Calculated properties

## U3Au3Sn4 (space group I-43d)
BEEF-vdW results
remark: not the ground state
largest on-site spin moment: 2.098 Bohr magnetons

## ordered GaTe0.375Se0.625 (space group P3m1, #156)
r2SCAN+D3(BJ) results
E_f: -0.55 eV per atom

## MnPt3Ni8 (space group P2/m), neutral Ni-on-Pt antisite (next to 12 Ni), 24-atom cell, from the pure elements
MACE-MPA-0 (machine-learned potential) results
formation enthalpy: 0.44 eV

## Hg2Be3Se3Te2 (space group Cm, #8)
rSCAN results
E_f: -0.46 eV per atom

## W2C (space group Pbcn, #60), vanadium replacing W, substituted fraction x = 1/16
r2SCAN+rVV10 results
DOS near EF (about ±0.4 eV): 0.459 states/eV per atom

## MgV2O4 (space group Imma), Ag substituting for Mg, 1 in 4
GGA-PBEsol results
DOS near EF (about ±0.4 eV): 0.463 states/eV per atom
spin polarization ratio near the Fermi energy: 83.13 %
total spin moment ms of the cell: 15 Bohr magnetons
largest on-site spin moment: 1.746 Bohr magnetons

## Hf2NiGe2 (space group C2/m, #12), (001) face, 8.5-Å-thick slab
MACE-MPA-0 (machine-learned potential) results
γ_surf: 1.59 J/m2

## ordered Ta0.5Nb0.5 (space group R-3m, #166)
GGA-PBEsol results
calculated band gap: 0.00 eV

## B-Ta2O5
HSE06 results
length of lattice vector a: 12.82 Å
length of lattice vector b: 4.874 Å
lattice constant c: 5.539 Å
crystal density: 8.721 g cm⁻³
nearest-neighbor distance averaged over all atoms: 1.890 Å
β (conventional cell): 103.5 °
experiment: a = 12.785, b = 4.854, c = 5.528 Å (X-ray powder diffraction, on the paper's own axes); Ta2O5 (orthorhombic): density 8.02 g/cm³ (theoretical density)

## TiCu2Al (space group Fm-3m, #225), Zn_Al, substituted fraction x = 1/8
HSE06 results
substitution energy E_sub: 0.46 eV

## stannite Cu2CdGeS4
HSE06 results
absorption edge at α = 10 μm⁻¹: 2.641 eV
reflectivity at 589 nm: 24.22 %
refractive index at 589 nm: 2.915
extinction coefficient at 589 nm: 0.242
refractive index at 193 nm: 2.726
extinction coefficient at 193 nm: 1.386

## CuGeO3, neutral Ge vacancy in a sheet, 30-atom cell
GAM results
remark: not the ground state; doubtful
ionization energy: 6.81 eV

## SrAgCrTe3 (space group P2_1/m, #11), (010) face, 8.4-Å-thick slab
r2SCAN+rVV10 results
EA: 4.48 eV

## Ti3Nb2Al2C3 (space group R-3m, #166), V_C× (next to 3 Nb and 3 Ti), 40-atom supercell, referenced to the pure elements
HSE06 results
remark: doubtful: it includes the strain energy of another functional's geometry
formation enthalpy: 2.25 eV

## Ca4Zn3In (space group I4/mmm), neutral Ca-on-In antisite, 32-atom cell
r²SCAN results
average outward movement of the atoms coordinating the defect site: 0.154 Å
largest atomic shift in the host crystal: 0.221 Å

## Ta2NbWC2 (space group P3m1), (11-20) surface, 4.6 Å film
LDA results
workfunction: 3.93 eV

## CsCl-type LuCd (space group Pm-3m, #221), (110) face, 10.2-Å-thick slab
r2SCAN+SOC results
DOS near EF (about ±0.2 eV): 1.009 states/eV per atom

## AgHg2AlSe4 (space group I-42m), (100) surface, 15.0 Å film
r2SCAN+SOC results
remark: doubtful: it includes the strain energy of another functional's geometry
γ_surf: 0.32 J/m2

## beta-Mg2Si
HSE06 results
calculated largest energy gap near the Fermi level: 0.574 eV
calculated energy separation between the highest filled and lowest empty states: 0.574 eV
experiment: band gap 0.77 eV (extrapolated to 0 K)

## HfZr3Fe4Cu2 (space group P1, #1)
PET-OMat-S (machine-learned potential) results
E_f: -0.12 eV per atom

## Nb3TiC2Sn2 (space group P3m1, #156), As_Sn (next to 6 Nb and 6 Sn), substituted fraction x = 1/8
r2SCAN+SOC results
DOS near EF (about ±0.4 eV): 0.473 states/eV per atom

## ZrPdSi (space group Pnma, #62), Si_Pd×, 24-atom supercell, referenced to the pure elements
r²SCAN results
formation enthalpy: 1.73 eV

## CrB-type NbB (space group Cmcm), S substituting for B, 1 in 14
HSE06 results
DOS near EF (about ±0.4 eV): 0.257 states/eV per atom

## Nb6GaGe (space group Pm-3, #200)
r²SCAN results
V/N: 17.1 Å^3/atom

## VIn4 (space group Im-3m, #229)
MACE-MPA-0 (machine-learned potential) results
ν (Hill average): 0.256
polycrystalline longitudinal elastic wave velocity vl: 3.750 km s⁻¹
vt (polycrystal): 2.147 km s⁻¹
θD^el: 242.7 K

## Sr2Pt3AuGe4 (space group P-4m2), In substituting for Au, 1 in 4
HSE06 results
DOS near EF (about ±0.4 eV): 0.343 states/eV per atom

## Ag2Pd4Al (space group P1, #1)
r2SCAN-L results
remark: doubtful: it includes the strain energy of another functional's geometry
E_f: -0.29 eV per atom

## Y3ScC2Se2 (space group P3m1, #156), (11-20) face, 5.5-Å-thick slab
HSE06 results
nearest-neighbor distance averaged over all atoms: 2.401 Å
film thickness (nucleus to nucleus): 4.620 Å
smallest interatomic separation: 2.130 Å

## HfAt4 (space group P-1, #2), vanadium replacing Hf, substituted fraction x = 1/6
HSE06+D3(BJ) results
remark: doubtful
calculated largest energy gap near the Fermi level: 0.996 eV

## PtPd4 (space group I4/m)
GGA-PBEsol results
DOS near EF (about ±0.2 eV): 2.023 states/eV per atom

## CrFe2Al (space group P4/mmm, #123), V_Al×, supercell of 32 atoms
r²SCAN results
remark: doubtful
average outward movement of the atoms coordinating the defect site: -0.026 Å
largest atomic shift in the host crystal: 0.068 Å

## C15 GdNi2, V_Ni×, supercell of 24 atoms
HSE03 results
total spin moment ms of the cell: 55.56 Bohr magnetons
largest on-site spin moment: 7.337 Bohr magnetons